Simulation summary

RbAg3Se2 in P-3m1 / SG4 / volume: 30.3 Å^3/atom [observed: RbAg3Se2 (C2/m): volume = 24.75 Å³/atom (diffraction)]
tetragonal Zr4AgZn in P4/mmm, #123 / DFT (PBEsol) / mean density of states in a window of roughly ±0.4 eV centred on E_F: 0.788 states/eV per atom
cubic AuInSb(110) surface in F-43m, #216, 11.8 Å film / r2SCAN-L / vacuum work function: 4.32 eV
Ni2Co3Cu3Al8 in Amm2 / MACE-MPA-0 (machine-learned potential) / polycrystalline shear wave velocity: 3.357 km s⁻¹ / θ_D from the mean sound velocity: 486.1 K